Computed values

PET-OMat-S (machine-learned potential) predicts that CrPd2 (P21/m) (+2.4% biaxial strain in the (001) plane, other dimensions held) has an elastic strain energy of 13.59 meV per atom and an average in-plane stress (tensile positive) of 5.714 GPa.
HSE06 hybrid DFT predicts that WVTa₄ (P4mm, #99) (remark: doubtful: it includes the strain energy of another functional's geometry) has a total energy with respect to the Pmmm-ordered phase of -1.293 meV per atom.
r2SCAN+SOC predicts that PtCoY₂ (P4/mmm, #123) has a magnetic moment per atom of 0.18 Bohr magnetons per atom.
MACE-MPA-0 (machine-learned potential) gives Cu₄Ba₃Sb₄ (C2/m, #12) (at p = 4 GPa) a volume of 25.2 A^3/atom.
In the lab, unstrained Li3N (P6/mmm) shows a refractive index of 2.12 (at 589 nm, only one index listed). DFT (PBEsol) gives alpha-Li₃N (biaxial ε∥ = -1%, (0001) plane) a lowest zone-centre optic mode frequency (negative when imaginary) of -103.0 cm-1, a mean high-frequency relative permittivity of 5.947 and a long-wavelength index of refraction (isotropic average) of 2.439.
r2SCAN+D3(BJ) gives PtVTiS₆ (Cm, #8) (biaxial ε∥ = -1%, (010) plane) a volume of 18.3 A^3/atom.
DFT (PBEsol) predicts that pyrochlore Zr₂La₂O₇ ((111) plane strained biaxially by +2.4%, remaining dimensions unchanged) has an elastic strain energy of 18.92 meV per atom and an average in-plane stress (tensile positive) of 8.471 GPa.
SevenNet-l3i5 (machine-learned potential) predicts that Cu2ZnGeTe3Se (P1) (P1 order with 42% unlike pairs) has a bulk elastic modulus of 52 GPa.
r2SCAN meta-GGA predicts that PdSrGe₃ (I4mm, #107) has a ΔHf of -0.56 eV per atom.
r2SCAN meta-GGA predicts that CoTa (P4/mmm, #123) (remark: not the ground state) has a DOS within ~0.2 eV of EF of 0.303 states/eV per atom, an average vF of 4.698 10⁵ m/s, a spin polarisation of the electronic states near the Fermi level of 35.49 % and a highest spin magnetic moment among all atomic sites of 1.671 μB.
PET-OMAD-S (machine-learned potential) gives Au₄Ba₃Sr (P3m1, #156) (at the lattice parameters of SrCa₃Au₄) a bulk elastic modulus of 26 GPa.
DFT (PBEsol) predicts that Ni₂Li (Fd3̄m, #227) has a D_calc of 5.816 g cm⁻³, a mean nearest-neighbour distance of 2.458 Å, a unit-cell edge length a of 6.573 Å and an avg. NN distance at the Ni site (6 neighbors) of 2.324 Å.
r2SCAN+rVV10 gives HfW2O8 (P-3m1) a theoretical energy band gap of 4.16 eV.
DFT (PBEsol) predicts that Rh₂CrCa (P4/mmm, #123) has an elastic constant C12 of 76.96 GPa, an elastic constant C13 of 103.7 GPa, an elastic constant C33 of 210.5 GPa, an elastic constant C44 of 53.45 GPa, a highest spin magnetic moment among all atomic sites of 1.872 μB and a Hill-averaged Poisson ratio of 0.318.
DFT (PBEsol) predicts that GaZr₄B (P4/mcc, #124) has a DOS within ~0.4 eV of EF of 1.066 states/eV per atom.
DFT (PBEsol) predicts that rock-salt GaTe (Fm-3m) (+0.75% uniaxial strain along [001]) has a DOS within ~0.2 eV of EF of 0.391 states/eV per atom, an average vF of 11.63 10⁵ m/s, an elastic strain energy of 0.206 meV per atom and a longitudinal stress in uniaxial tension (+) or compression (−) of 0.498 GPa.
HSEsol predicts that C₃H₃BrN₂O₃ (P2₁/m, #11) (biaxial ε∥ = -0.5%, (100) plane) has a theoretical direct band gap of 4.266 eV.
r2SCAN meta-GGA gives Ga₄InP₂As₃ (Imm2, #44) (biaxial ε∥ = -3%, (001) plane) a hole conductivity effective mass (directional harmonic mean) of 0.169 m0, an elastic strain energy of 16.96 meV per atom and an average in-plane stress (tensile positive) of -4.077 GPa.
DFT (PBEsol) gives CdSe (P3121) a DOS within ~0.2 eV of EF of 0.012 states/eV per atom.
rigid-ion Morse (force field) gives Ti₂BaO₅ (Pnma, #62) (ε_[010] = +0.8%, uniaxial) an elastic strain energy of 0.373 meV per atom and a longitudinal stress in uniaxial tension (+) or compression (−) of 1.056 GPa.
DFT (PBEsol) predicts that PbFe₅ (P3̄m1, #164) (at the lattice parameters of Fe₅Ge) has a magnetic moment per atom of 1.67 Bohr magnetons per atom.
N12 predicts that Sn₂CuSb₃ (Cc, #9) has a DOS within ~0.4 eV of EF of 0.164 states/eV per atom.
rev-vdW-DF2 gives BiCu (Pmma, #51) (biaxial ε∥ = +1%, (001) plane) a volume of 22.1 A^3/atom.
optB86b-vdW predicts that FeNi7B4 (Cmm2) (remark: doubtful: it includes the strain energy of another functional's geometry) has a ΔHf of -0.28 eV per atom.
PET-MAD-S 1.6 (machine-learned potential) gives HgCu₂GeSe₃Te (Cm, #8) (ε_[010] = +1.2%, uniaxial) a volume of 24.7 A^3/atom.
r2SCAN meta-GGA gives GaIn₂BP₄ (I4̄2m, #121) (at the lattice parameters of In₂GaBAs₄) a mean nearest-neighbour distance of 2.291 Å and an avg. 1NN shell distance (P site) of 2.111 Å.
When CO (P213) is measured, the refractive index is 1.3 (film, at 632.8 nm, 20 K, laser interferometry). rev-vdW-DF2 predicts that alpha-CO (P213) (-2.4% uniaxial strain along [001]) has a strong-absorption onset (α = 10 μm⁻¹) of 5.785 eV, an optical reflectivity at a wavelength of 589 nm of 3.365 %, an index of refraction at 589 nm of 1.449, an optical constant k at λ = 589 nm of 0.000, an index of refraction at 193 nm of 1.602 and an optical constant k at λ = 193 nm of 0.328.
DFT (PBEsol) predicts that RuGa2 (P4/mmm) has a DOS within ~0.2 eV of EF of 0.549 states/eV per atom, an average vF of 4.845 10⁵ m/s, a VRH shear modulus G of 46.08 GPa, an E_VRH of 123.5 GPa, an elastic constant C11 of 183.2 GPa and an elastic constant C12 of 62.15 GPa.
r2SCAN+rVV10 gives C₇H₅Br₂NO₂ (P1̄, #2) (ε_[001] = -3%, uniaxial) a hole conductivity effective mass (directional harmonic mean) of 2.704 m0, an elastic strain energy of 0.263 meV per atom and a longitudinal stress in uniaxial tension (+) or compression (−) of -0.316 GPa.
r2SCAN+rVV10 gives AlGa₄Ir (I4/mcm, #140) (biaxial ε∥ = -1.2%, (001) plane) a volume of 16.2 A^3/atom.
Experiment gives C4H4I2 (P-1) a volume of 16.56 Å³/atom (90 K, diffraction). r2SCAN+D3(BJ) predicts that C₄H₄I₂ (P1̄, #2) has a volume of 16.5 A^3/atom.
rev-vdW-DF2 predicts that VTiZrHfS₈ (P2/m, #10) has an optical reflectivity at a wavelength of 589 nm of 44.88 %, an index of refraction at 589 nm of 2.689, an optical constant k at λ = 589 nm of 2.430, an index of refraction at 193 nm of 1.830 and an optical constant k at λ = 193 nm of 1.711.